Calculated properties

## Al2 Mg1 P4 Si1 in Cmc2₁, No. 36
r²SCAN results
calculated band gap: 1.45 eV

## La1 O4 Sc1 Sr1 in Aem2, No. 39
PBE results
calculated band gap: 3.79 eV

## Cl2 Hg3 Se2 in I2₁3, No. 199
HSE06 results
calculated band gap: 2.89 eV
experiment: band gap = 3.2 eV (diffuse reflectance)

## ordered ReSe₁.₅S₀.₅ in P1̄, No. 2
r²SCAN+rVV10 results
calculated band gap: 1.12 eV